MnOsCoNi5 in Pmm2 by DFT (PBEsol) -> E_form 0.1 eV/atom
Sr2CrVO6 in P4/mmm, no. 123 by DFT (PBEsol) (remark: not the ground state) -> mass density 5.651 g cm⁻³, mean distance to the closest neighbouring atom 2.046 Å, a 3.808 Å, lattice parameter c 7.583 Å, average Cr-site bond length (6 nearest neighbors) 1.907 Å
LiZnP in F-43m, no. 216, -0.5% [001] uniaxial strain by HSE06@PBE -> calculated band gap E_g 1.9 eV; vs measured: unstrained LiZnP (half-Heusler, F-43m): band gap = 2.04 eV
CuAu-ordered GaAlN2, sheared by +3% between the [110] and [001] axes by HSE06@PBE -> calculated direct gap E_g,dir 4.110 eV
rock-salt EuS in Fm-3m, +1.6% uniaxial strain along [111], other dimensions held by TPSS -> magnetic moment per atom 3.5 μ_B/atom; vs measured: unstrained EuS (Fm-3m): saturation moment per atom = 3.5 μB (powder, SQUID magnetometry)
InAlO3 in Pm-3m, no. 221, at a pressure of 4 GPa by LDA (VWN) -> density of states within about 0.2 eV of the Fermi energy 0.265 states/eV per atom
Ti6Fe16Sn7 in Fm-3m, no. 225 by DFT (PBE) -> E_form 0.1 eV/atom
Ba2SrHf3O9 in P4/mmm, no. 123 by DFT (PBE) -> E_form -3.4 eV/atom
NbTi3O8 in Cmmm, no. 65 by DFT (PBEsol) (remark: doubtful) -> density of states within about 0.4 eV of the Fermi energy 0.356 states/eV per atom
ZrCr4In8 in Fmm2 by DFT (PBE) -> volume per atom 21 Å^3/atom
ScYAlN3 in P3m1 by DFT (PBE) -> volume per atom 12 Å^3/atom
Al2B2N3P in P-6m2, no. 187 by HSEsol -> calculated direct gap E_g,dir 0.725 eV
TaSbO5 in Pm, no. 6, at a pressure of 12 GPa by DFT-LDA (remark: doubtful) -> lattice parameter c 6.228 Å, mean distance to the closest neighbouring atom 1.886 Å, average Sb-site bond length (6 nearest neighbors) 1.915 Å
MgZn2S3 in P3m1 by DFT (PBEsol) -> calculated direct gap E_g,dir 2.227 eV
WMo2 in P-3m1 by r2SCAN meta-GGA -> density of states within about 0.2 eV of the Fermi energy 0.495 states/eV per atom, mean Fermi speed 8.141 10⁵ m/s
SiGe3 in P3m1, +0.75% biaxial strain in the (0001) plane by GFN1-xTB (tight binding) -> volume per atom 24 Å^3/atom
InBN2 in C2/m by rVV10 -> mass density 5.450 g cm⁻³, mean distance to the closest neighbouring atom 1.632 Å, a 12.69 Å, length of lattice vector b 2.823 Å, lattice parameter c 5.635 Å, β (conventional cell) 112.0 degrees
scheelite-type CaWO4, biaxially strained by -2% in the (001) plane by DFT (PBE) -> out-of-plane strain ε_⊥ for the (001) orientation 1.617 %
Ga3AlN4 in Amm2, no. 38, +2% [010] uniaxial strain by DFT (PBEsol) (remark: without LO-TO splitting) -> maximum zone-center phonon frequency (no LO-TO splitting) 682 cm⁻¹
PbSnNCl in R3m, no. 160 by PET-MAD-S 1.6 (machine-learned potential) -> E_form -0.1 eV/atom
Sc2BiO4Br in P4/mmm, no. 123 by LDA (VWN) -> hole effective mass (harmonic mean over directions) 1.298 m0
YNi2Si2 in I4/mmm, no. 139, at a pressure of 6 GPa by PW91 -> calculated band gap E_g 0.0 eV
InGaAlAs3 in Imm2, no. 44 by GW (G0W0@PBE) -> calculated direct gap E_g,dir 1.264 eV
InSn5 in F222, no. 22, +2% biaxial strain in (001), no Poisson relaxation by DFT-LDA -> calculated band gap E_g 0.0 eV
HfAg in P4/nmm, no. 129 by LAK -> volume per atom 20 Å^3/atom
MgPb4S3Se2 in Cm, no. 8 by GLLB-SC -> calculated direct gap E_g,dir 1.890 eV
Be3MgO4 in I-42m, no. 121 by PBE+D3(BJ) -> effective mass of electrons 0.47 m0
FeCoB2 in Pmn2_1, no. 31, biaxially strained by +2% in the (001) plane by DFT (PBE) -> magnetic moment per atom 0.3 μ_B/atom
NaCu3Ru2S6 in C2/m, no. 12 by WC -> volume per atom 19 Å^3/atom
W3NbSe2Te6 in Pm by PBE+D3(BJ) -> density of states within about 0.4 eV of the Fermi energy 0.326 states/eV per atom
In5PAs4 in R3m by PET-MAD-S 1.6 (machine-learned potential) -> bulk modulus K 57 GPa
BaSrHf2O6 in Pmm2, no. 25 by MACE-MPA-0 (machine-learned potential) -> volume per atom 15 Å^3/atom